First-principles data

Within HSE06@PBE, hexagonal MoSeTe (#187) is found to have a theoretical smallest direct gap of 1.143 eV.
monoclinic YNbO4 (#14) (-0.5% biaxial strain in the (100) plane) was studied in DFT (LDA), where its hole mass (harmonic mean over directions) equals 3.836 m_e, its energy relative to the unstrained cell equals 0.613 meV/atom and its mean in-plane stress, positive in tension equals -1.563 GPa.
tetragonal Cu4SbAs (#99) (+1.5% biaxial strain in the (001) plane) was studied in PBE+D3(BJ), where its density of states within about 0.2 eV of the Fermi level equals 0.340 states/eV per atom.
Within BLYP, tetragonal CoPtAl2 (#123) (on the lattice of CoNiAl2) is found to have a magnetic moment of 0.16 μB/atom.
LaLuAl2O6 (P4/nbm) (on the lattice of LaBiAl2O6) was studied in DFT (PBEsol), where its hole mass (harmonic mean over directions) equals 1.163 m_e.
Within PET-OMat-S (machine-learned potential), C14 Be2Fe (P63/mmc) is found to have a formation energy of -0.29 eV/atom.
monoclinic Ta5NbN6 (#8) (at 10 GPa) was studied in DFT (r2SCAN), where its lattice constant a equals 10.32 Å, its lattice constant b equals 5.773 Å, its lattice constant c equals 5.161 Å, its density equals 13.49 g/cm³, its mean distance to the nearest neighbour equals 2.066 Å and its shortest distance from Nb to its first shell of neighbours equals 2.155 Å.
rhombohedral Ag3CuCl4 (#166) was studied in DFT (r2SCAN) (remark: doubtful: it includes the strain energy of another functional's geometry), where its formation energy equals -0.58 eV/atom.
bcc Fe (#229) was studied in SevenNet-l3i5 (machine-learned potential), where its volume equals 11.5 Å³/atom. When it is measured, the volume is 11.84 Å³/atom (diffraction).
orthorhombic MnHg2Ga2 (#69) was studied in vdW-DF-C09 (remark: not the ground state), where its formation energy equals -0.04 eV/atom.
TaNb3VN5 (R3m) (at 8 GPa) was studied in DFT (r2SCAN), where its density of states within about 0.2 eV of the Fermi level equals 0.512 states/eV per atom.
Within TPSS, rhombohedral YGaN2 (#166) is found to have a lowest optical phonon at the zone centre (negative if imaginary) of 88.32 cm⁻¹.
Within DFT (r2SCAN), pyrite FeS2 (#205) is found to have a shear modulus (Hill average) of 144.7 GPa, a Young's modulus (Hill average) of 331.4 GPa, an elastic constant C11 of 406.8 GPa, an elastic constant C12 of 30.17 GPa and an elastic constant C44 of 121.2 GPa. In the lab, it shows a shear modulus of 132.5 GPa (pyrite, isotropic polycrystalline average), a Young's modulus of 299.9 GPa (pyrite), a C11 of 381.8 GPa (single crystal, 300 K), a C12 of 31 GPa (pyrite, single crystal, 298 K) and a C44 of 105.4 GPa (pyrite, single crystal, 298 K).
Within PET-OMAD-S (machine-learned potential), orthorhombic W6Ag (#69) (+1.6% biaxial strain in the (100) plane) is found to have a volume of 16.1 Å³/atom.
orthorhombic Cu2InGaSe4 (#42) was studied in MACE-MPA-0 (machine-learned potential), where its volume equals 24.0 Å³/atom.
orthorhombic TaPtSi4 (#38) was studied in RPBE (remark: doubtful: it includes the strain energy of another functional's geometry), where its formation energy equals -0.10 eV/atom.
Within PW91, wurtzite ZnS (#186) (started as wurtzite) is found to have a theoretical smallest direct gap of 2.033 eV. Measurements on it find a band gap of 3.91 eV (2H, 2 K, gap at Gamma).
Within DFT (r2SCAN), rock-salt MgS (remark: without LO-TO splitting) is found to have a highest zone-center phonon of 237 cm-1. In experiments on it, the highest zone-centre phonon is 240 cm⁻¹ (infrared spectroscopy).
Within DFT (PBE), rhombohedral PbSnO2 (#160) (+1.5% biaxial strain in the (0001) plane) is found to have a volume of 19.2 Å³/atom.
WSSe (P-6m2) was studied in DFT (r2SCAN), where its hole mass (harmonic mean over directions) equals 0.667 m_e.
Within DFT (PBEsol), tetragonal Mn3O4 (#141) (remark: not the ground state) is found to have a density of states within about 0.4 eV of the Fermi level of 0.301 states/eV per atom, a spin polarisation near the Fermi level of 34.59 % and a largest spin moment on one atom of 4.286 μB. In experiments on Mn3O4 (I41/amd), the ordered moment is 4.65 μB (for Mn, the largest, on the Mn²⁺ site, at 4.2 K, by neutron diffraction).
trigonal TiSiC2 (#156) (+0.8% biaxial strain in the (11-20) plane) was studied in MACE-MPA-0 (machine-learned potential), where its volume equals 11.8 Å³/atom.
Within PET-OMAD-S (machine-learned potential), NbMo2 (I4/mmm) is found to have a shear modulus (Hill average) of 79.21 GPa, a Young's modulus (Hill average) of 212.6 GPa, an elastic constant C11 of 376.4 GPa, an elastic constant C12 of 147.1 GPa, an elastic constant C13 of 151.0 GPa and an elastic constant C33 of 362.7 GPa.
Within DFT (PBE), KScZr2O6 (P4/mmm) (remark: doubtful) is found to have a hole mass (harmonic mean over directions) of 1.294 m_e.